First-principles data

crystal; symmetry; system; theory; mean atomic volume [Å³ per atom]; experiment
Ga2S2Te; Immm; -; PBEsol; 22.4; -
Cr4CN; I-4m2; -; r2SCAN; 9.6; -
CoCrF6; R-3; -; PBEsol; 11.5; -
AsBr2ClSr3; P4/mmm; -; LAK; 34.6; -
VWCN; P3m1; -; r2SCAN; 9.7; -
Hf5TaVC3; P3m1; at 3 GPa; PET-OMat-S (machine-learned potential); 15.8; -
Cs2WBr6; Fm-3m; -; r2SCAN; 34.7; volume 34.34 Å³/atom (diffraction)
Cu2STe; R3m; 1.5 GPa; MACE-MPA-0 (machine-learned potential); 20.9; -